Simulation summary

Formula & Symmetry & System & measured & Functional & Remark & Result \\
\hline
NpPt$_{15}$Al$_{4}$ & P4/mmm, tetragonal & - & - & r²SCAN & - & magnetovolume expansion 0.52 %; Σ$_{M}$ 0.24 % \\
H2SeCl2O4 & Cm & - & - & r2SCAN+D4 & - & formation energy from the elements -0.54 eV atom⁻¹ \\
NaCoH4 & Cmcm & - & - & r²SCAN & - & average volume per atom 7.9 Å³/atom \\
Bi$_{4}$O$_{3}$(PO$_{4}$)$_{2}$ & P1, triclinic & - & - & GGA-PBE & - & formation energy from the elements -1.66 eV atom⁻¹ \\
BaSi2B2O8 & Pnma & - & - & r²SCAN & - & total magnetic moment per atom 0.00 μB per atom \\
ZnBe2MoN4 & I-4 & - & - & r²SCAN & - & calculated VBM–CBM gap 2.48 eV \\
UTa$_{4}$N$_{5}$ & P6$_{3}$/mmc, hexagonal & - & - & r²SCAN & the magnetic order is undecided & total magnetic moment per atom 0.19 μB per atom \\
pre-perovskite PTO & I4/m, tetragonal & - & - & HSE & - & calculated VBM–CBM gap 3.45 eV \\
CsMnHfSbTe$_{2}$ & Cmcm, orthorhombic & - & - & r2SCAN+rVV10 & - & calculated density 6.31 g cm⁻³; energy above the convex hull of competing phases 72 meV atom⁻¹; E$_{coh}$ 3.94 eV atom⁻¹ \\
CsRbCo$_{2}$O$_{5}$ & R3, rhombohedral & - & - & r²SCAN & - & average volume per atom 21.2 Å³/atom \\
Li4WO5 & I4 & - & Li4WO5 (P-1): optical gap = 4.12 eV (powder, absorption onset in UV-Vis diffuse reflectance) & HSE & - & calculated E$_{g}$ (direct) 4.91 eV \\
Sc$_{2}$V$_{7}$O$_{10}$ & P1, triclinic & - & - & r2SCAN+U & - & formation energy from the elements -2.58 eV atom⁻¹ \\
LiMoO$_{2}$ & F-43m, cubic & - & - & r²SCAN & - & calculated density 6.19 g cm⁻³; energy above the convex hull of competing phases 48 meV atom⁻¹; E$_{coh}$ 5.28 eV atom⁻¹ \\
WXeBr$_{6}$ & C2/c, monoclinic & treated as non-magnetic & - & r2SCAN+rVV10 & - & calculated E$_{g}$ (direct) 1.29 eV \\
Mg$_{3}$ZnS$_{4}$ & P-43m, cubic & - & - & r2SCANh & - & total magnetic moment per atom 0.00 μB per atom \\
NaV2HSe2 & C2/m & - & - & HSE & - & average volume per atom 18.4 Å³/atom \\
Mn$_{2}$FeRh$_{3}$Si$_{2}$ & R3m, rhombohedral & - & - & r²SCAN & - & calculated density 8.75 g cm⁻³; energy above the convex hull of competing phases 45 meV atom⁻¹; E$_{coh}$ 5.20 eV atom⁻¹; total DOS at the Fermi energy 0.23 per eV per atom \\
IrZn & P6$_{3}$/mmc, hexagonal & - & - & r²SCAN & - & B$_{0}$ 233 GPa \\
LiMn$_{2}$F$_{6}$ & Pc, monoclinic & - & - & r2SCAN+U & - & total magnetic moment per atom 1.00 μB per atom \\
V4Se9Br4 & P4/nmm & - & - & r2SCAN+rVV10 & - & largest atom-resolved magnetic moment 1.48 μB; saturation magnetization 0.00 T; energy change from FM to the most stable non-FM ordering -90 meV per magnetic atom \\
Hf$_{2}$TiO$_{6}$ & Pca2$_{1}$, orthorhombic & treated as non-magnetic & - & HSE & - & calculated VBM–CBM gap 4.48 eV \\
CeZnSi & P63/mmc & - & - & GGA-PBE & - & average volume per atom 20.9 Å³/atom \\
As$_{3}$S$_{6}$I & P-1, triclinic & - & - & r2SCAN+rVV10 & - & total magnetic moment per atom 0.00 μB per atom \\
CuHgReO$_{4}$ & F-43m, cubic & - & - & r²SCAN & - & average volume per atom 22.1 Å³/atom \\
Bi4Te3Se3 & R-3m & - & - & r2SCAN+rVV10 & - & calculated density 7.53 g cm⁻³; energy above the convex hull of competing phases 1 meV atom⁻¹; E$_{coh}$ 2.95 eV atom⁻¹ \\
Li$_{3}$Si & P4$_{2}$/mnm, tetragonal & - & - & GGA-PBE & - & total magnetic moment per atom 0.00 μB per atom \\
LiFeP$_{2}$S$_{6}$ & C2, monoclinic & - & - & HSE & - & calculated VBM–CBM gap 2.00 eV \\
CaLaCuSe$_{2}$S & Cmcm, orthorhombic & - & - & r2SCAN+rVV10 & - & formation energy from the elements -1.86 eV atom⁻¹ \\
LiScCrSe$_{3}$ & P6$_{3}$22, hexagonal & - & - & r2SCAN+rVV10 & - & spin polarisation of the current along its most favourable direction 0.0 %; largest altermagnetic splitting between spin-up and spin-down bands 0.00 eV; avg. altermagnetic splitting ΔE$_{avg}$ 0.000 eV; E(lowest non-altermagnetic order) − E(lowest altermagnetic order) -227.5 meV per magnetic atom \\
NaCaFe4P4 & Cmmm & - & - & r2SCAN+rVV10 & - & average volume per atom 14.2 Å³/atom \\
O3-NaTiO2 & R-3m & - & - & r2SCAN linear response, Monte Carlo & - & Néel temperature from linear-response theory 236 K \\
indium(I) iodide & P4/nmm, tetragonal & - & InI (Cmcm): formation enthalpy = -116.3 kJ/mol (298 K) & r2SCAN+rVV10 & - & formation energy from the elements -0.46 eV atom⁻¹ \\